DFT results

DFT-PBEsol predicts that GeSe2O6 [P21/c] has a volume of 14.0 Å³/atom.
DFT-PBEsol gives antiperovskite Li3OBr [Pm-3m] (remark: without LO-TO splitting) a highest zone-center phonon frequency of 484 cm-1.
DFT (LDA) predicts that NiAs2 [C2/c] (remark: doubtful: the gap is so narrow that the bands may be inverted) has a mean electron effective mass of 0.16 m_e.
hybrid DFT (HSE06) gives AlGaIn2Sb4 [I-4] a formation energy of -0.24 eV/atom.
DFT-PBEsol gives Ni2ZrSi2 [I4/mmm] ((001)-plane biaxial strain: +2.4%, cell clamped out of plane) a lowest optical phonon at the zone centre (negative if imaginary) of 150.0 cm⁻¹.
GFN1-xTB (tight binding) gives SnSi5C6 [Pmm2] a hole mass (harmonic mean over directions) of 0.790 m_e, a shear modulus (Hill average) of 123.6 GPa, a Young's modulus (Hill average) of 306.5 GPa, a Poisson's ratio (Hill average) of 0.240 and a Vickers hardness (empirical estimate) of 18.66 GPa.
PET-OMAD-S (machine-learned potential) predicts that V3TaTi4C4 [R3m] has a lowest optical phonon at the zone centre (negative if imaginary) of 156.7 cm⁻¹.
PBEsol+U gives MnCs2Cl4Br2 [I4/mmm] (remark: doubtful: the gap is so narrow that the bands may be inverted) a mean electron effective mass of 0.68 m_e.
PET-OMat-S+D3(BJ) (machine-learned potential) gives AlGa2Te3 [C2/m] (uniaxial [010] strain of -1.2%) a volume of 29.8 Å³/atom.
DFT (LDA) predicts that alpha-GeTe has a calculated band gap of 0.49 eV. Experiment gives it an optical gap of 0.5 eV.
PET-OMAD-S (machine-learned potential) predicts that AlN [R3m] has a volume of 10.5 Å³/atom. Experimentally, AlN (P63mc) has a volume of 10.43 Å³/atom (diffraction).
SCAN predicts that Hf2ZnAl3 [R-3m] has a density of states within about 0.2 eV of the Fermi level of 0.408 states/eV per atom.
hybrid DFT (HSE06) predicts that ZnTl2SnAs4 [I-42m] has a volume of 27.8 Å³/atom.
hybrid DFT (HSE06) predicts that BaB2GeO6 [R-3] (under uniaxial strain of +1.5% in the [0001] direction, other dimensions fixed) has a calculated band gap of 6.10 eV.
r2SCAN+SOC predicts that NaAg2AlCl6 [R3] has a formation energy of -1.37 eV/atom.
hybrid DFT (HSE06) predicts that LiRbF2 [Cmcm] (remark: without LO-TO splitting) has a highest zone-center phonon frequency of 509 cm-1.
DFT-PBEsol predicts that CeRuAsO [P4/nmm] has a density of 8.472 g/cm³, a mean distance to the nearest neighbour of 2.371 Å, a lattice constant a of 4.056 Å, a lattice constant c of 7.912 Å and a mean distance from the Ce site to its 4 nearest neighbours of 2.338 Å. As measured, it has a = 4.096 Å.
DFT-PBEsol gives ZnKP [P-6m2] a volume of 23.6 Å³/atom. Measurements on ZnKP (P63/mmc) find a volume of 24.48 Å³/atom (diffraction).
HSE06+D3(BJ) predicts that In2GaTeSe2 [P3m1] (+0.8% uniaxial strain along [11-20]) has a calculated smallest direct gap of 0.760 eV.
DFT (r2SCAN) gives CaNiC [P42/mmc] a density of states within about 0.2 eV of the Fermi level of 0.380 states/eV per atom, a shear modulus (Hill average) of 47.10 GPa, a Young's modulus (Hill average) of 122.4 GPa, an elastic constant C11 of 300.1 GPa, an elastic constant C12 of 28.93 GPa and an elastic constant C13 of 45.37 GPa.
rVV10 predicts that InBiSb2Se6 [R3m] (remark: without LO-TO splitting) has a highest zone-center phonon frequency of 189 cm-1.
hybrid DFT (HSE06) gives SiGeO4 [I-4m2] a calculated band gap of 5.60 eV.
TPSS gives AlB2-type YSi2 (shear strain of +1.2% between the [0001] and [1-100] directions) a density of states within about 0.2 eV of the Fermi level of 0.570 states/eV per atom and a mean Fermi velocity of 7.169 10⁵ m/s.
hybrid DFT (HSE06) gives Sr3CaSn2O8 [Pm] (remark: doubtful) a hole mass (harmonic mean over directions) of 3.316 m_e.